DFT results

* manganese dibromide (Cmcm, orthorhombic): r²SCAN+U+rVV10 average volume per atom 27.8 Å³ per atom
* LiLaZnAs2 (P3m1): r²SCAN+rVV10 average volume per atom 21.9 Å³ per atom
* CuGe4P3 (R3m, rhombohedral): GGA-PBE average volume per atom 20.9 Å³ per atom
* zinc phosphorus triselenide (R-3, rhombohedral): r²SCAN average volume per atom 24.0 Å³ per atom
* LiNi3B2 (Cccm, orthorhombic): GGA-PBE average volume per atom 9.8 Å³ per atom
* GdAu4In3 (Im-3m): GGA-PBE average volume per atom 22.0 Å³ per atom
* MgFeS2 (R-3m, rhombohedral): r²SCAN average volume per atom 16.8 Å³ per atom
* YAlSi (I41md, tetragonal): r²SCAN average volume per atom 20.3 Å³ per atom [expt.: YAlSi (Cmcm): volume 19.57 Å³/atom (diffraction)]
* YbGa2 (P63/mmc, hexagonal): GGA-PBE average volume per atom 20.7 Å³ per atom [expt.: volume 20.60 Å³/atom (293 K, diffraction)]
* SrCuFeS3 (Cmcm): r²SCAN average volume per atom 19.0 Å³ per atom
* ThCoGe (Pnma, orthorhombic): r²SCAN average volume per atom 19.2 Å³ per atom
* Tl2PbO2 (Pna21, orthorhombic): r²SCAN+rVV10 average volume per atom 22.5 Å³ per atom
* TbPtGe (Imm2, orthorhombic): GGA-PBE average volume per atom 19.9 Å³ per atom [expt.: TbPtGe (Pnma): volume 18.98 Å³/atom (diffraction)]
* Li5BC2 (C2/m): r²SCAN average volume per atom 11.1 Å³ per atom
* U3AsP3 (R3c, rhombohedral): r²SCAN average volume per atom 21.1 Å³ per atom
* Rb2MnF6 (Fm-3m): r²SCAN+U+rVV10 average volume per atom 16.2 Å³ per atom [expt.: volume 16.64 Å³/atom (diffraction)]
* K3Ac2Te4I (R-3m, rhombohedral): r²SCAN+rVV10 average volume per atom 49.9 Å³ per atom
* KTaF6 (P42/mcm): r²SCAN average volume per atom 16.8 Å³ per atom
* Zr6SnSb (Pm-3, cubic): r²SCAN average volume per atom 22.2 Å³ per atom
* BiIrS (Pca21, orthorhombic): r²SCAN+D4 average volume per atom 19.6 Å³ per atom
* FeB2 (Pmmn): r²SCAN average volume per atom 7.6 Å³ per atom [expt.: FeB2 (P6/mmm): volume 8.12 Å³/atom (diffraction)]
* MnAsO4 (Cmmm): r²SCAN+U average volume per atom 10.1 Å³ per atom [expt.: MnAsO4 (P21/c): volume 11.89 Å³/atom (293 K, diffraction)]
* NbNi4As2 (P42/mnm, tetragonal): r²SCAN average volume per atom 12.7 Å³ per atom
* Cs3TaSe4 (I-43m, cubic): HSEsol average volume per atom 39.8 Å³ per atom